| crystal | symmetry | case | method | remark | result | observed |
|---|---|---|---|---|---|---|
| wurtzite CdS | - | +1.5% shear strain between [0001] and [11-20] | MS-B86bl | - | energy relative to the unstrained cell 0.266 meV/atom; shear stress 0.225 GPa | - |
| V₂MoO₈ | Cmm2 | +1% biaxial strain in the (010) plane | PBEsol | - | volume 13 Å³/atom | unstrained V2MoO8 (Cmm2): volume = 13.18 Å³/atom (diffraction) |
| NaHS | Cmme | - | rev-vdW-DF2 | doubtful: it relaxed to a cell whose proportions differ from the given one's by over 8% | mean electron mass 0.40 m_e | - |
| WTi₂Se₆ | P-31m | - | PBEsol | - | volume 21 Å³/atom | - |
| AlB2-type CrB₂ | - | +1% uniaxial strain along [0001] | PBEsol | - | mean transverse strain -0.187 % | - |
| HfCr2N | Immm | - | PBEsol | doubtful | density of states within about 0.4 eV of the Fermi level 0.982 states/eV per atom; spin polarisation near the Fermi level 20.95 %; largest spin moment on one atom 1.286 μB; energy relative to the Cmmm order 143.8 meV/atom | - |
| W₂SnS₆ | P3m1 | - | LDA | - | density of states within about 0.2 eV of the Fermi level 0.086 states/eV per atom | - |
| MgZn₂HgSe₄ | Aem2 | - | r2SCAN | - | hole mass (harmonic mean over directions) 0.285 m_e; energy relative to the I-4 order 0.441 meV/atom | - |
| Ag₂InSeS₂ | Cc | +1% biaxial strain in the (001) plane | PBEsol | - | volume 24 Å³/atom | - |
| CaIn | Pm-3m | - | HSE12s+SOC | - | density of states within about 0.2 eV of the Fermi level 0.382 states/eV per atom; mean Fermi velocity 10.87 10⁵ m/s; shear modulus (Hill average) 23.02 GPa; Young's modulus (Hill average) 56.55 GPa; elastic constant C11 49.03 GPa; elastic constant C12 27.55 GPa | - |
| Ir₆NiRu | Cmmm | +2.4% biaxial strain in the (001) plane | r2SCAN | - | longest distance from Ru to its first shell of neighbours 2.759 Å; strain normal to the (001) plane -1.312 % | - |
| Ru4CoNi3 | Imm2 | - | vdW-DF | doubtful: it includes the strain energy of another functional's geometry | energy of formation 0.2 eV/atom | - |
| MnFe6Ge6 | P6/mmm | +2% uniaxial strain along [11-20] | PBEsol | - | density of states within about 0.4 eV of the Fermi level 0.901 states/eV per atom; spin polarisation near the Fermi level -50.03 %; largest spin moment on one atom 3.591 μB; energy relative to the unstrained cell 3.220 meV/atom; uniaxial stress, positive in tension 3.858 GPa | - |
| TaRh₅ | Cmmm | +1% biaxial strain in the (010) plane | r²SCAN+SOC | - | calculated band gap 0.0 eV | - |
| Nb2Fe3Co | P63/mmc | at 8 GPa | GAM | - | density of states within about 0.4 eV of the Fermi level 1.195 states/eV per atom; spin polarisation near the Fermi level 0.01 %; largest spin moment on one atom 2.485 μB | - |
| Cu₆SnMoS₈ | F-43m | - | r2SCAN | - | hole mass (harmonic mean over directions) 0.522 m_e | - |
| RbPtO₆I | P312 | - | r2SCAN | - | bulk modulus 60 GPa | - |
| NiPtSi₄ | P2₁2₁2 | - | HSE06 | - | calculated band gap 0.0 eV | - |
| Cu₂TlIn₅P₄S₄ | I-42m | - | HSE06 | - | volume 24 Å³/atom | - |
| beta1-Cu₃Al | Fm-3m | - | r2SCAN | - | calculated band gap 0.0 eV | - |
| Sn3P4 | P-43m | - | revTPSS | - | calculated band gap 0.8 eV | - |
| TaNbWMo | F-43m | +0.75% uniaxial strain along [001] | SevenNet-l3i5 (machine-learned potential) | - | volume 17 Å³/atom | - |
| CrOCl | - | 2D slab, +0.5% uniaxial strain in its plane, at right angles to a shortest lattice vector | r2SCAN | - | largest spin moment on one atom 2.915 μB; energy relative to the unstrained cell 0.249 meV/atom; uniaxial stress, positive in tension 0.962 N/m | - |
| Hf4AlC2Se | P-6m2 | - | PET-MAD-S 1.6 (machine-learned potential) | - | elastic constant C44 126.1 GPa; Poisson's ratio (Hill average) 0.181; longitudinal speed of sound in a polycrystal 5.170 km/s; transverse speed of sound in a polycrystal 3.227 km/s; elastic Debye temperature 419.3 K | - |
| LaInSe3 | R3m | - | HSE06+D3(BJ) | - | calculated band gap 1.3 eV | - |
| Ag5Ge | Amm2 | - | PET-MAD-S 1.6 (machine-learned potential) | without LO-TO splitting | top optical phonon 163 cm-1 | - |
| NaBiS₂ | Cm | - | PBEsol | doubtful | hole mass (harmonic mean over directions) 0.898 m_e | - |
| C₅H₄P₂O₃Se₂ | P-1 | - | rVV10 | doubtful: the cell isn't fully relaxed | bulk modulus 14 GPa | - |
| AuAg8 | I4/mmm | - | r2SCAN | - | volume 17 Å³/atom | - |
| Ti₃VS₃Se₅ | P3m1 | on the lattice of Mo3VS3Se5 | GAM | - | density of states within about 0.4 eV of the Fermi level 0.560 states/eV per atom; spin polarisation near the Fermi level -5.03 %; largest spin moment on one atom 1.158 μB | - |
| Zr₇W₆O₃₀ | P3 | - | r2SCAN | - | volume 14 Å³/atom | - |
| Fe₈Co₄GaGe₃ | P-43m | - | SevenNet-l3i5 (machine-learned potential) | - | volume 12 Å³/atom | - |